Mg2Cd2STe3 (space group Cm), -1.2% biaxial strain in the (001) plane / DFT (PBEsol) (remark: doubtful) / mean electronic relative permittivity: 6.636 / long-wavelength refractive index (mean over directions): 2.576
ilmenite-type ZnGeO3 (space group R-3), +3% biaxial strain in the (11-20) plane / r2SCAN+D3(BJ) / mean electronic relative permittivity: 4.043 / long-wavelength refractive index (mean over directions): 2.011
BaTaNO2 (space group P4mm) / HLE16 / mean electronic relative permittivity: 5.382 / long-wavelength refractive index (mean over directions): 2.320
LiIrTe2 (space group R-3m) / r2SCAN meta-GGA (remark: doubtful) / mean electronic relative permittivity: 14.29 / long-wavelength refractive index (mean over directions): 3.780
Sr6Bi3IBr2 (space group C2/m) / DFT (PBEsol) (remark: doubtful) / mean electronic relative permittivity: 7.787 / long-wavelength refractive index (mean over directions): 2.791
NaTlCdSe2 (space group C2/m), on the lattice of NaTlCdTe2 / DFT (PBEsol) (remark: doubtful) / mean electronic relative permittivity: 6.778 / long-wavelength refractive index (mean over directions): 2.603
strontium monoxide (space group P63mc) / EV93 / mean electronic relative permittivity: 3.156 / long-wavelength refractive index (mean over directions): 1.777 / birefringence (extraordinary less ordinary index): 0.011; vs experiment: SrO (Fm-3m): electronic permittivity = 3.31 (square of refractive index, labelled sodium D line), refractive index = 1.87 (average index)
Ga4AlAs5 (space group I-4m2) / DFT (PBEsol) (remark: doubtful) / mean electronic relative permittivity: 12.95 / long-wavelength refractive index (mean over directions): 3.599
TlInSe2O6F2 (space group Pm) / r2SCAN+D3(BJ)-ATM / mean electronic relative permittivity: 3.425 / long-wavelength refractive index (mean over directions): 1.851
zinc diphosphide (space group Pna21) / DFT (PBEsol) / mean electronic relative permittivity: 10.21 / long-wavelength refractive index (mean over directions): 3.196; vs experiment: ZnP2 (P41212): refractive index = 3.28 (single crystal, at 632.8 nm, in the basal plane, 293 K)
Cs2PoI6 (space group I4/m), +3% biaxial strain in the (001) plane / r2SCAN meta-GGA / mean electronic relative permittivity: 4.346 / long-wavelength refractive index (mean over directions): 2.085 / birefringence (extraordinary less ordinary index): 0.014
K2NaVO8 (space group I-42m) / r2SCAN meta-GGA / mean electronic relative permittivity: 2.864 / long-wavelength refractive index (mean over directions): 1.692